cesium lutetium selenide CsLu₇Se₁₁ (Cmce), based on the r²SCAN-rVV10 crystal structure
functional: HISS
calculated direct band gap: 2.73 eV

alpha-Cs₃Sb₂Cl₉ (P321), based on the r²SCAN-rVV10 crystal structure
functional: LAK
calculated direct band gap: 2.72 eV
experimental value: Cs3Sb2Cl9 (orthorhombic beta phase, Pnma): optical gap = 2.86 eV (UV-vis absorption)

face-centered cubic Pb
functional: RPBE
C33: 42.4 GPa
C44: 15.2 GPa
C66: 15.2 GPa
experimental value: C44 = 14.9 GPa (fcc, single crystal, 298 K)

BaAg2SnS4 (I222)
functional: rVV10
atomic volume: 25.8 A^3/atom
experimental value: volume = 24.78 Å³/atom (diffraction)

α-FeP4 (P21/c)
functional: vdW-DF3-opt2
atomic volume: 14.4 A^3/atom
experimental value: FeP4 (C2221): volume = 14.13 Å³/atom (diffraction)

Cd2SiO4 (Fddd)
functional: HSEsol
formation enthalpy: -1.97 eV per atom

D8m Cr₅Si₃
functional: r²SCAN+D3
remark: in its own antiferromagnetic order
magnetic moment: 0.00 Bohr magnetons per atom

Na2Ti6O13 (C2/m)
functional: PBE
atomic volume: 12.5 A^3/atom
experimental value: volume = 12.20 Å³/atom (diffraction)

Cr₂AlC MAX phase
functional: optB88-vdW
Cr spin moment: 0.58 μ_B
C spin moment: 0.02 μ_B

cubic TiBr₄
functional: HSE06
formation enthalpy: -1.36 eV per atom
experimental value: formation enthalpy = -618 kJ/mol, or -1.28 eV/atom (298.15 K)

skutterudite EuOs₄Sb₁₂
functional: RPBE
a-axis lattice constant: 9.493 Å
experimental value: a = 9.319 Å (X-ray diffraction)

rhombohedral KIO₃
functional: r²SCAN0
atomic volume: 17.6 A^3/atom
experimental value: KIO3 (P1): volume = 17.78 Å³/atom (diffraction)